First-principles data

compound; symmetry; case; measured; method; volume [Å³ per atom]
Zn8HgMgSe6Te4; C2, #5; -; -; r2SCAN meta-GGA; 26.0
La3TaS7; Cmcm; +1% biaxial strain in the (001) plane; -; DFT (PBEsol); 23.2
TaWSi2; R-3m; -; -; r2SCAN meta-GGA; 16.2
Bi2HgAgSr2; P3m1, #156; -1.5% biaxial strain parallel to (0001); -; DFT (PBEsol); 30.0
ScZrNi4Al2; P-6m2; -; -; DFT (PBEsol); 14.2
C6H14N8NiO2; P21/c, #14; pressure: 8 GPa; C6H14N8NiO2 (P21/c) at ambient pressure: volume 8.97 Å³/atom (100 K, diffraction); rev-vdW-DF2; 7.0
Cu8Ge; I4/mmm, #139; -; -; PET-MAD-S 1.6 (machine-learned potential); 11.9
PbInTi4N2; P-6m2, #187; -1.2% biaxial strain parallel to (0001); -; DFT (PBEsol); 14.3